- TiCo2Al (space group P4/mmm), +3% biaxial strain in the (110) plane: MACE-MPA-0 (machine-learned potential) volume 12.7 Å³ per atom
- ordered HgTe0.5S0.5 (space group No. 166): DFT (PBEsol) volume 23.8 Å³ per atom
- ordered MgSe0.25Te0.75 (space group No. 187): DFT (PBEsol) volume 24.4 Å³ per atom
- PbSrZr2O6 (space group Cmmm): SevenNet-0+D3(BJ) (machine-learned potential) volume 14.3 Å³ per atom
- Be15Tm6Fe8 (space group Fm-3m): DFT (PBE) volume 12.6 Å³ per atom
- AlGaIn2O6 (space group No. 187), at 3 gigapascals: WC volume 11.2 Å³ per atom
- cementite (iron carbide) (space group No. 62), uniaxial strain ε = -1% along [001]: DFT (PBE) volume 9.6 Å³ per atom [experiment: unstrained Fe3C (Pnma): volume 9.66 Å³/atom (20 K, diffraction)]
- Sn8PdPt (space group No. 21), uniaxial strain ε = -1% along [100]: DFT (PBE) volume 24.6 Å³ per atom
- Ni7PdSi8 (space group No. 8): DFT (PBEsol) volume 12.2 Å³ per atom
- Co3YB2 (space group No. 191), ε_biax = +3% in the (0001) plane: PET-OMat-S (machine-learned potential) volume 11.1 Å³ per atom [experiment: unstrained Co3YB2 (P6/mmm): volume 11.01 Å³/atom (diffraction)]
- high quartz (silica): DFT (PBEsol) volume 13.8 Å³ per atom [experiment: volume 13.23 Å³/atom (diffraction)]
- Nb3Cr3Si2 (space group No. 155): MACE-MPA-0 (machine-learned potential) volume 14.2 Å³ per atom